As measured, W (Im-3m) has a volume of 15.85 Å³/atom (298 K, diffraction).
Q: What does rSCAN give for α-W?
A: The volume is 15.7 Å³ per atom.

Task: estimate the MACE-MPA-0 (machine-learned potential) result for Nb3O8Ta [#47] (+0.5% biaxial strain in the (001) plane).
Answer: volume 12.3 Å³ per atom

In the lab, O2Si (P6222) shows a volume of 13.23 Å³/atom (diffraction).
Task: estimate the DFT-PBE result for β-quartz O2Si.
Answer: volume 14.0 Å³ per atom

Task: estimate the DFT (LDA) result for Y3In5N8 [Cmm2].
Answer: volume 12.9 Å³ per atom

Task: estimate the DFT-PBEsol result for InBPSb [R3m] (at 6 GPa).
Answer: volume 20.1 Å³ per atom

Q: What does PET-OMat-S (machine-learned potential) give for RhAgCu [P3m1]?
A: The volume is 14.6 Å³ per atom.

As measured, AsY (Fm-3m) has a volume of 24.21 Å³/atom (diffraction).
Task: estimate the MACE-MPA-0 (machine-learned potential) result for B1 AsY.
Answer: volume 24.9 Å³ per atom

Q: What does DFT-PBEsol give for WSiC2 [R3m] (+1.5% uniaxial strain along [0001])?
A: The volume is 11.6 Å³ per atom.

Q: What does MACE-MPA-0+D3(BJ) (machine-learned potential) give for Be3Cd2S7Zn2 [#160]?
A: The volume is 18.4 Å³ per atom.

Task: estimate the PET-OMAD-S (machine-learned potential) result for Al6Sb5As [Pm].
Answer: volume 28.0 Å³ per atom

Q: What does DFT-PBE give for N8Si5Zr [#166]?
A: The volume is 9.4 Å³ per atom.

Task: estimate the DFT-PBEsol result for Cd5F5LiO3 [#160] (-0.5% biaxial strain in the (0001) plane).
Answer: volume 14.8 Å³ per atom

Q: What does DFT-PBEsol give for S4SeTe3Tl8 [#35]?
A: The volume is 28.1 Å³ per atom.

Q: What does PET-MAD-S 1.6 (machine-learned potential) give for AlB4P5 [R3m]?
A: The volume is 13.1 Å³ per atom.

Task: estimate the DFT-r2SCAN result for Ge4SiSn [#4].
Answer: volume 24.0 Å³ per atom

Task: estimate the DFT-PBEsol result for BaCaTi2O6 [P4/mmm] (+2% uniaxial strain along [001]).
Answer: volume 12.1 Å³ per atom